First-principles data

Q: What does r2SCAN+D4 give for Ga₃AsO₆ (P3̄)?
A: The computed band gap is 4.1 eV.

Q: What does hybrid DFT (HSE06) give for K₂ZrV₂O₈ (P3̄)?
A: The computed band gap is 5.0 eV.

Q: What does hybrid DFT (HSE06) give for CsPN2 (Cmce)?
A: The computed band gap is 4.1 eV.

Task: estimate the evGW0 result for SrCd₂As₂ (P3̄m1).
Answer: computed band gap 1.0 eV

Q: What does r2SCAN+rVV10 give for LuSi3 (Cmcm)?
A: The computed band gap is 0.0 eV.

Q: What does hybrid DFT (HSE06) give for cesium aluminum chloride (CsAlCl₄) (Pnma)?
A: The computed band gap is 7.0 eV.

Task: estimate the PBE0 result for NaTiO(PO4) (Cc).
Answer: computed band gap 5.8 eV

Task: estimate the hybrid DFT (HSE06) result for zabuyelite (lithium carbonate).
Answer: computed band gap 7.2 eV
When it is measured, the optical gap is 7.5 eV (roughly, between 7.1 and 7.6 eV by the onset's assumed shape, at 295 K, by reflection electron energy loss spectroscopy).

Q: What does hybrid DFT (HSE06) give for Sm₃TaO₇ (Ama2) (remark: 4f levels left out)?
A: The computed band gap is 5.2 eV.

Task: estimate the GW (G₀W₀@r2SCAN) result for Rb₂HgTe₂ (Ibam).
Answer: computed band gap 2.6 eV

Q: What does r2SCAN+rVV10 give for RaSrSb (P4/nmm)?
A: The computed band gap is 0.0 eV.

Q: What does DD-r2SCANH with spin-orbit coupling give for RbBa₄Sb₃O (I4/mcm)?
A: The computed band gap is 1.8 eV.